DFT results

compound & symmetry & case & functional & remark & result & measured \\
\hline
zirconium titanate (ZrTiO$_{4}$) & Pc & - & PBEsol & doubtful & m$_{h}$* (harmonic average over directions) 2.853 m0 & - \\
CsTlGe$_{2}$Cl$_{6}$ & P4/mmm & - & PW91 & - & m$_{h}$* (harmonic average over directions) 0.063 m0 & - \\
CsMnI3 & P63/mmc & - & r²SCAN+rVV10 & - & m$_{h}$* (harmonic average over directions) 1.646 m0; largest local magnetic moment (spin contribution) 4.453 μB & ordered moment 3.7 μB (for Mn, at a low temperature, by neutron scattering) \\
Sc2YAl2N5 & R-3m & - & PBE & - & m$_{h}$* (harmonic average over directions) 0.442 m0 & - \\
GeSi$_{5}$ & Pmma & - & r2SCAN & - & m$_{h}$* (harmonic average over directions) 0.202 m0 & - \\
trigonal Cd6SeSTe4 & P3 & - & r2SCAN & - & m$_{h}$* (harmonic average over directions) 0.253 m0 & - \\
ZrHf$_{3}$O$_{8}$ & P-4m2 & lattice fixed to that of ZrTi$_{3}$O$_{8}$ & PBE & doubtful & m$_{h}$* (harmonic average over directions) 0.967 m0 & - \\
SrBaF$_{4}$ & P4/mmm & - & PBE & doubtful & m$_{h}$* (harmonic average over directions) 3.247 m0 & - \\
TiSiS$_{4}$ & P-4m2 & - & PBE+D3(BJ) & - & m$_{h}$* (harmonic average over directions) 1.053 m0; Voigt–Reuss–Hill shear modulus 16.74 GPa; Hill-averaged Young's modulus 42.36 GPa; elastic tensor component C$_{11}$ 121.9 GPa; elastic tensor component C$_{12}$ -1.99 GPa & - \\
PbCdSSe & P3m1 & - & PBEsol & - & m$_{h}$* (harmonic average over directions) 0.658 m0 & - \\
Al$_{3}$PAsSb & Imm2 & - & PBEsol & - & m$_{h}$* (harmonic average over directions) 0.239 m0; Voigt–Reuss–Hill shear modulus 36.41 GPa; Hill-averaged Young's modulus 92.90 GPa; ν$_{H}$ 0.276; Vickers hardness H$_{V}$ from an empirical formula 5.498 GPa & - \\
Ga3Al2As2Sb3 & Imm2 & - & PBEsol & doubtful: the gap is so narrow that the bands may be inverted & m$_{h}$* (harmonic average over directions) 0.069 m0 & - \\
CdZnNb$_{2}$S$_{7}$ & C2 & +0.75% biaxial strain parallel to (001) & PBEsol & - & m$_{h}$* (harmonic average over directions) 0.490 m0; energy difference ΔE with respect to the unstrained lattice 0.237 meV atom⁻¹; half-trace of the in-plane stress tensor (compression negative) 0.350 GPa & - \\
Zn$_{5}$HgS$_{6}$ & P3m1 & - & GLLB-SC & - & m$_{h}$* (harmonic average over directions) 0.644 m0 & - \\
WMoO$_{6}$ & Pm & - & optB88-vdW & doubtful & m$_{h}$* (harmonic average over directions) 1.756 m0 & - \\
W$_{2}$Mo$_{2}$S$_{5}$Se$_{3}$ & - & 2D sheet, +2.4% in-plane uniaxial strain perpendicular to the shortest lattice vector & optB88-vdW & - & m$_{h}$* (harmonic average over directions) 2.340 m0; energy difference ΔE with respect to the unstrained lattice 6.469 meV atom⁻¹; 2D uniaxial stress σ (positive in tension) 2.780 N/m & - \\
Al$_{4}$Se$_{3}$S & P3m1 & +0.8% biaxial strain parallel to (0001) & PBE+D3(BJ) & - & m$_{h}$* (harmonic average over directions) 0.451 m0; energy difference ΔE with respect to the unstrained lattice 0.915 meV atom⁻¹; half-trace of the in-plane stress tensor (compression negative) 0.912 GPa & - \\
Ga$_{2}$AlN$_{3}$ & P6$_{3}$mc & +1.12% shear, axes [0001] and [11-20] & PBEsol & - & m$_{h}$* (harmonic average over directions) 0.573 m0; energy difference ΔE with respect to the unstrained lattice 0.415 meV atom⁻¹; shear stress τ 1.073 GPa & - \\
BTO (BaTiO$_{3}$) & C222$_{1}$ & +1.5% [001] uniaxial strain, lateral dimensions fixed & PBE & - & m$_{h}$* (harmonic average over directions) 1.806 m0; energy difference ΔE with respect to the unstrained lattice 2.029 meV atom⁻¹; σ (uniaxial, tension positive) 3.411 GPa & - \\
Ga$_{3}$P$_{2}$As & Imm2 & - & r2SCAN & - & m$_{h}$* (harmonic average over directions) 0.195 m0; Voigt–Reuss–Hill shear modulus 53.86 GPa; Hill-averaged Young's modulus 133.2 GPa; ν$_{H}$ 0.236; Vickers hardness H$_{V}$ from an empirical formula 8.133 GPa & - \\
ScGe2SbTe5 & P3m1 & - & rVV10 & - & m$_{h}$* (harmonic average over directions) 0.160 m0 & - \\
BaPbHf$_{2}$O$_{6}$ & P4/mmm & +4.5% shear, axes [110] and [001] & PBEsol & doubtful & m$_{h}$* (harmonic average over directions) 1.504 m0 & - \\
Pb$_{3}$ZrTi$_{2}$O$_{9}$ & Pmm2 & +0.5% biaxial strain parallel to (001) & PBEsol & doubtful & m$_{h}$* (harmonic average over directions) 0.513 m0 & - \\
LiCdPO$_{4}$ & I-4 & - & PBE+D3(BJ) & - & m$_{h}$* (harmonic average over directions) 3.887 m0 & - \\
Ge$_{6}$SeTe$_{5}$ & Cm & -2% biaxial strain parallel to (001) & SCAN & - & m$_{h}$* (harmonic average over directions) 0.174 m0; energy difference ΔE with respect to the unstrained lattice 3.136 meV atom⁻¹; half-trace of the in-plane stress tensor (compression negative) -0.487 GPa & - \\
ScInGa2O6 & R3 & +1.5% biaxial strain in the (0001) plane, other dimensions held & PBE & doubtful & m$_{h}$* (harmonic average over directions) 2.157 m0 & - \\
HfZr2TiO8 & Cmm2 & -4.5% biaxial strain in the (001) plane & PBEsol & - & m$_{h}$* (harmonic average over directions) 1.995 m0; energy difference ΔE with respect to the unstrained lattice 59.28 meV atom⁻¹; half-trace of the in-plane stress tensor (compression negative) -17.95 GPa & - \\
Ga5AlP6 & P3m1 & - & GLLB-SC & - & m$_{h}$* (harmonic average over directions) 0.266 m0 & - \\
RbZn$_{2}$BO$_{3}$H$_{2}$ & R32 & lattice fixed to that of RbZn$_{2}$BO$_{3}$F$_{2}$ & SCAN & - & m$_{h}$* (harmonic average over directions) 3.826 m0 & - \\
InGa$_{5}$P$_{3}$As$_{3}$ & P3m1 & at 3 gigapascals & LDA & - & m$_{h}$* (harmonic average over directions) 0.105 m0 & - \\
BaSrTi2O6 & Pm & +2.4% biaxial strain in the (100) plane, other dimensions held & TPSS & - & m$_{h}$* (harmonic average over directions) 1.237 m0 & - \\
InGa$_{2}$P$_{2}$As & P3m1 & at 6 gigapascals & r2SCAN & - & m$_{h}$* (harmonic average over directions) 0.222 m0 & - \\